With r2SCAN+SOC, we obtain for the V-Pt-Ga compound VPtGa (space group P63/mmc, no. 194) (remark: not the ground state; doubtful) a DOS near E_F (about ±0.2 eV) of 1.018 states/eV per atom. Calculations on Ba2SbH (space group P4/nmm, no. 129) with DFT-LDA yield a directional harmonic mean hole mass ⟨1/m_h*⟩⁻¹ of 0.236 m_0. Calculations on the V-Pd compound VPd (space group P4/mmm, no. 123) with HSE06 hybrid DFT yield a B_0 of 220 GPa. Calculations on Hf2MoSiC4 (space group P3m1) (+2.25% uniaxial strain along [1-100]) with r2SCAN+SOC yield a DOS near E_F (about ±0.2 eV) of 0.277 states/eV per atom. Calculations on SrGeBr6 (space group Fm-3m, no. 225) with r2SCAN meta-GGA yield an average electron effective mass of 0.35 m_0. Calculations on CuAu-I-type MnPt with r2SCAN meta-GGA yield an average volume per atom of 14.8 Å^3/atom. When it is measured, the volume is 14.66 Å³/atom (diffraction). With RPA@r2SCAN, we obtain for the calcium oxide CaO4 (space group P2/m, no. 10) (remark: doubtful: it includes the strain energy of another functional's geometry) a heat of formation of -1.05 eV/atom. Calculations on the nickel gold silicide Ni2AuSi (space group P4/mmm, no. 123) (lattice parameters set to Ni2AuGa values) with DFT-LDA yield a Fermi velocity averaged over the Fermi surface of 3.185 10⁵ m/s. Calculations on BeO (space group P42/mnm) (+1% uniaxial strain along [110]) with r2SCAN meta-GGA yield an average volume per atom of 7.2 Å^3/atom. When unstrained BeO (P42/mnm) is measured, the volume is 6.97 Å³/atom (diffraction). With HISS, we obtain for the Co-Ni-Cu compound CoNiCu (space group P4mm, no. 99) a magnetic moment per atom of 0.96 μB/atom. Calculations on the strontium aluminum fluoride SrAlF6 (space group Fm-3m, no. 225) with HSE06 hybrid DFT yield a calculated band gap of 0.00 eV. With r2SCAN meta-GGA, we obtain for InAlPAs (space group P2221, no. 17) a calculated E_g (direct) of 1.617 eV. Calculations on the lithium strontium antimonide LiSrSb (space group P4/nmm, no. 129) with HSE06 hybrid DFT (remark: without LO-TO splitting) yield a highest-frequency Γ mode without LO–TO splitting of 359 1/cm. Calculations on the zirconium gold arsenide Zr2AuAs4 (space group P-4m2, no. 115) (lattice parameters set to Zr2CuAs4 values) with PET-OMat-S (machine-learned potential) yield a wavenumber of the lowest-lying optical phonon at the Brillouin zone centre (negative if imaginary) of 56.98 1/cm. With r2SCAN meta-GGA, we obtain for the magnesium zinc cadmium telluride MgZnCd5Te7 (space group Cm, no. 8) a heat of formation of -0.63 eV/atom. Calculations on the magnesium vanadium telluride MgV2Te4 (space group C2/m, no. 12) with vdW-DF2 yield a maximum site-projected spin moment of 2.018 Bohr magnetons. With optPBE-vdW, we obtain for LiNbO3-type MgTiO3 (space group R3c) a calculated E_g (direct) of 3.527 eV. Experiment gives MgTiO3 (geikielite, R-3) a band gap of 3.7 eV. Calculations on In4P2BiSb (space group P-4m2) with MS0 yield an average volume per atom of 30.8 Å^3/atom. Calculations on the lanthanum gallium selenide LaGaSe2 (space group Pm, no. 6) with DFT (PBEsol) yield a directional harmonic mean hole mass ⟨1/m_h*⟩⁻¹ of 0.317 m_0. Calculations on the lead tin zinc selenide Pb2SnZnSe4 (space group Pm, no. 6) with DFT (PBEsol) yield a directional harmonic mean hole mass ⟨1/m_h*⟩⁻¹ of 0.432 m_0. Calculations on PtCuAsS2 (space group Cmc21, no. 36) with PET-OMat-S (machine-learned potential) yield a heat of formation of -0.38 eV/atom. With r2SCAN+rVV10, we obtain for PdSeO3 (space group P21/m, no. 11) (-2.4% (001) biaxial strain) a maximum distance from Pd to its first-shell neighbors of 2.023 Å. With SevenNet-l3i5 (machine-learned potential), we obtain for Li6SbO5I (space group F-43m, no. 216) a B_0 of 51 GPa. With LDA (VWN), we obtain for the Sc-Pt-Zn compound ScPt2Zn (space group I4/mmm, no. 139) (-2.25% [100] uniaxial strain, lateral dimensions fixed) a calculated band gap of 0.00 eV.